First-principles data

| crystal | space group | system | method | remark | V/N [A^3/atom] | experimental value |
|---|---|---|---|---|---|---|
| LaPtAu2 | C2/c, #15 | +1.6% uniaxial strain along [100] | MACE-MPA-0 (machine-learned potential) | - | 22.3 | - |
| MgMn2SSe2 | Imm2, #44 | - | GGA-PBEsol | not the ground state | 23.9 | - |
| BeZnPb2As4 | C2, #5 | - | GGA-PBEsol | - | 24.6 | - |
| C4H6O4 | P21/c, #14 | - | HSE06+D3(BJ) | - | 9.7 | volume 8.67 Å³/atom (180 K, diffraction) |
| ordered CdS0.8Se0.2 | I4/m, #87 | -1% uniaxial strain along [001] | vdW-DF-C09 | - | 20.4 | - |
| PdSn3 | Cmce, #64 | +1% biaxial strain in the (100) plane | GGA-PBEsol | - | 22.6 | unstrained PdSn3 (Cmce): volume 22.60 Å³/atom (diffraction) |
| pyrite IrSe2 | - | - | TM | - | 18.2 | IrSe2 (Pnma): volume 19.35 Å³/atom (diffraction) |
| Pt6Cu8SnPb | P-1, #2 | -1% biaxial strain in the (001) plane | r²SCAN | - | 14.2 | - |
| ordered Ga0.75Al0.25P0.5Sb0.25As0.25 | P1, #1 | at 4 GPa | HSE | - | 21.9 | - |
| ordered Ba0.5Sr0.25Ca0.25Se0.75S0.25 | P1, #1 | - | GGA-PBEsol | - | 30.4 | - |
| CdB2C8N8 | P-3m1, #164 | - | r²SCAN+D3(BJ) | - | 16.1 | - |
| ordered Sn0.75Ge0.25Te | Cmmm, #65 | - | PET-OMat-S (machine-learned potential) | - | 31.4 | - |
| Pb7SnSe8 | Fm-3m, #225 | -0.5% biaxial strain in the (001) plane | r²SCAN-L | - | 29.2 | - |
| Ni4CoSn | C2/m, #12 | - | GGA-PBEsol | - | 11.8 | - |
| alpha-quartz SiO2 | P3221 | - | non-SCC DFTB (tight binding) | - | 12.3 | volume 12.57 Å³/atom (diffraction) |
| PbFCl-type NdSF | - | - | GGA-PBEsol | - | 17.2 | volume 17.88 Å³/atom (diffraction) |
| Bi2VAsO8 | I-4, #82 | - | CHGNet 0.3.0 (machine-learned potential) | - | 13.1 | - |
| Sn2ZrO4 | P42/mbc, #135 | - | B3LYP | - | 18.3 | - |
| KAg2PS4 | I-42m, #121 | - | PET-OMat-S (machine-learned potential) | - | 23.4 | volume 22.56 Å³/atom (diffraction) |
| Ca2LuRuO6 | C2/m | - | GGA-PBEsol | - | 12.5 | - |
| RuPd5 | C2/m | - | MACE-MPA-0 (machine-learned potential) | - | 15.1 | - |
| AgSbS2 | Pnma, #62 | +0.5% biaxial strain in the (010) plane | GGA-PBEsol | - | 22.8 | unstrained AgSbS2 (C2/c): volume 23.17 Å³/atom (diffraction) |
| Ba4Pt | Pm-3m, #221 | +1.5% biaxial strain in the (001) plane | GGA-PBEsol | - | 49.4 | - |
| GaAlS3 | Cmc21 | -2.25% biaxial strain in the (010) plane | rev-vdW-DF2 | - | 19.0 | - |